1. Cr3FeSi4 [R3]: RPBE net magnetization 0.35 μB per atom
2. PdCoMn [P3m1, No. 156]: DFT (PBE) net magnetization 1.79 μB per atom
3. VInS2Se2 [Cm, No. 8]: DFT-LDA net magnetization 0.32 μB per atom
4. CsCl-type RhMn: DFT-LDA net magnetization 2.04 μB per atom
5. Ni2FeMn [Pmmm, No. 47], -1.5% biaxial strain in the (010) plane: DFT (PBEsol) net magnetization 0.00 μB per atom
6. YZr4Ni5Sn5 [R3m]: DFT (PBE) net magnetization 0.00 μB per atom
7. CoFeB2 [Pmn21, No. 31], +3% uniaxial strain along [010], other dimensions held: DFT (PBEsol) net magnetization 0.29 μB per atom
8. Na2FeCr3O8 [C2/m]: PBE+U net magnetization 0.86 μB per atom
9. FeCSe3 [R-3c, No. 167]: HSE06 hybrid DFT net magnetization 0.39 μB per atom
10. VO2 (vanadium dioxide) [Imma, No. 74], spins alternating (001) planes: DFT (PBEsol) net magnetization 0.00 μB per atom
11. Eu2STe [R-3m]: WC net magnetization 3.48 μB per atom
12. MnZrBa2O6 [P4/mmm, No. 123]: AM05 (remark: not the ground state) net magnetization 0.30 μB per atom
13. Fe3Ge [Pm-3m, No. 221]: revPBE net magnetization 1.69 μB per atom [expt.: saturation moment per atom = 1.65 μB (cubic)]
14. FePt2Ni [Cmmm], +2% biaxial strain in the (001) plane: DFT (PBEsol) net magnetization 0.00 μB per atom
15. Cr3LiK2F12 [R-3m, No. 166]: r2SCAN meta-GGA net magnetization 0.50 μB per atom
16. CrSb2 (chromium diantimonide) [Pnn2, No. 34]: revTPSS net magnetization 0.00 μB per atom [expt.: CrSb2 (I4/mcm): saturation moment per atom = 0.4 μB (saturation moment)]
17. CrAgSeTe [R3m, No. 160], at 8 GPa: r2SCAN meta-GGA net magnetization 0.75 μB per atom
18. MgCu2-type Fe2Zr, -2.25% uniaxial strain along [110], other dimensions held: DFT (PBE) net magnetization 1.00 μB per atom [expt.: unstrained Fe2Zr (Fd-3m): saturation moment per atom = 1.153 μB (single crystal, 4.2 K, saturation magnetization)]
19. Mn4Se3Te, sheet, +1.5% uniaxial strain along a shortest lattice vector: DFT (PBEsol) net magnetization 0.69 μB per atom
20. Fe2LiNaF6 [Amm2, No. 38], spins alternating (100) planes: r2SCAN meta-GGA net magnetization 0.00 μB per atom
21. RuHfSr2O6 [P4/mmm, No. 123]: DFT (PBE) (remark: doubtful) net magnetization 0.20 μB per atom
22. MoV2TaS6 [R3, No. 146]: DFT (PBEsol) (remark: not the ground state) net magnetization 0.31 μB per atom
23. L12 FeNi3: r2SCAN meta-GGA net magnetization 1.31 μB per atom [expt.: saturation moment per atom = 1.2 μB (Cu3Au type, 0 K, ordered state)]
24. Co2FeAl [Cmmm]: DFT (PBEsol) net magnetization 1.23 μB per atom [expt.: Co2FeAl (Heusler, Fm-3m): saturation moment per atom = 1.3 μB (polycrystal, 4.2 K, SQUID magnetometry)]
25. CuMgO2 [Pmn21, No. 31]: r2SCAN meta-GGA net magnetization 0.25 μB per atom
26. Fe3MnTl4O8 [C2/m, No. 12]: PBE+U net magnetization 0.06 μB per atom
27. Co5IrMoTa [Amm2, No. 38], +3% biaxial strain in the (001) plane: DFT (PBE) net magnetization 0.28 μB per atom
28. NbRuO4 [Cmmm]: DFT (PBE) net magnetization 0.16 μB per atom
29. CrCuCsF6 [C2/c, No. 15]: r2SCAN meta-GGA net magnetization 0.00 μB per atom
30. Ti3HfSe8 [Cmmm, No. 65], on the lattice of HfZr3Se8: DFT (PBEsol) net magnetization 0.09 μB per atom
31. Li2MnF6 (lithium hexafluoromanganate(IV)) [P-3m1, No. 164], +2% biaxial strain in the (0001) plane: rSCAN net magnetization 0.33 μB per atom
32. Ni13Y3B2 [P6/mmm, No. 191], +1.5% biaxial strain in the (0001) plane: LDA (VWN) net magnetization 0.00 μB per atom [expt.: unstrained Ni13Y3B2 (phase not stated): saturation moment per atom = 0.0139 μB (5 K, in 5 T, weak ferromagnetism)]